Calculated properties

At the SevenNet-l3i5 (machine-learned potential) level, Rh3Sn4 (R-3m) shows a ΔH_f of -0.39 eV/atom. At the HSE06 level, ZrFe5B2 (Immm) (no spin) shows a D(E) averaged from about 0.2 eV below to about 0.2 eV above E_F of 0.572 states/eV per atom. At the PBEsol+SOC level, Ta2Cr2AlC3 (P63/mmc) (+1% biaxial strain in the (0001) plane) shows a D(E) averaged from about 0.4 eV below to about 0.4 eV above E_F of 0.477 states/eV per atom, a maximum atom-resolved spin moment of 1.053 Bohr magnetons and a largest orbital moment magnitude on any atom of 0.001 Bohr magnetons. According to PBEsol, Y2Pd2O5 (P42/m) has a hole effective mass (harmonic mean over directions) of 2.916 m0, a polycrystalline shear modulus in the Voigt-Reuss-Hill approximation of 50.86 GPa, a Young's modulus (Voigt–Reuss–Hill average) of 137.8 GPa, an elastic constant C11 of 229.4 GPa and an elastic constant C12 of 110.3 GPa. According to TPSS, La₅As₄Sb (R3̄m) has a D(E) averaged from about 0.2 eV below to about 0.2 eV above E_F of 0.136 states/eV per atom. According to PET-OMat-S (machine-learned potential), dichromium nitride (Cr₂N) (P4₂/mnm) has a ΔH_f of -0.35 eV/atom. When Cr2N (P-31m) is measured, the formation enthalpy is -25.2 kcal/mol (298 K). At the r²SCAN level, barium hexaboride (BaB₆) (Pm3̄m) shows a B_0 of 149 GPa. At the SevenNet-0 (machine-learned potential) level, Hf₃ZrNi₄Ga₂Sb₂ (C2) (ε_[001] = -1.2%, uniaxial) shows an energy relative to the unstrained structure of 1.129 meV atom⁻¹ and a uniaxial stress σ (positive in tension) of -1.702 GPa. At the r²SCAN level, PbZr₅C₃Ge₃ (P3m1) shows a D(E) averaged from about 0.4 eV below to about 0.4 eV above E_F of 0.507 states/eV per atom. At the r²SCAN level, Ni₄GeS₄Se (R3m) shows a ΔH_f of -0.23 eV/atom. At the PBEsol level, Zr₆CrSb₂ (P6̄2m) (ε_[11̄00] = -1.5%, uniaxial) shows a volume per atom of 20.7 Å³/atom. At the r²SCAN level, RuNi₅ (Amm2) ((010)-plane biaxial strain: +2.4%) (remark: doubtful) shows an energy relative to the unstrained structure of 15.11 meV atom⁻¹ and a mean in-plane stress σ_∥ (positive = tensile) of 8.963 GPa. At the PET-OMat-S+D3(BJ) (machine-learned potential) level, C2H8FN4O4P (Cc) (-0.8% uniaxial strain along [001]) shows a volume per atom of 9.4 Å³/atom. Experimentally, unstrained C2H8FN4O4P (Cc) has a volume of 9.40 Å³/atom (120 K, diffraction). According to PBEsol, MgCoIrSn (F4̄3m) (at the lattice parameters of MgRuIrSn) has a magnetic moment of 0.10 μB per atom. At the HSE06 level, Pb₂MgCdSn₂Se₆ (C2) (-1.5% equibiaxial strain in (010), other strain components zero) shows a mean nearest-neighbour distance of 2.824 Å, a distance from selenium to the closest atom in its first coordination shell of 2.736 Å and a first-shell Se bond distance (max.) of 3.161 Å. At the r²SCAN level, manganese selenide (MnSe) (Cmcm) (at the lattice parameters of TiSe) shows a D(E) averaged from about 0.4 eV below to about 0.4 eV above E_F of 0.376 states/eV per atom, a spin polarisation near the Fermi level of -5.25 % and a maximum atom-resolved spin moment of 4.336 Bohr magnetons.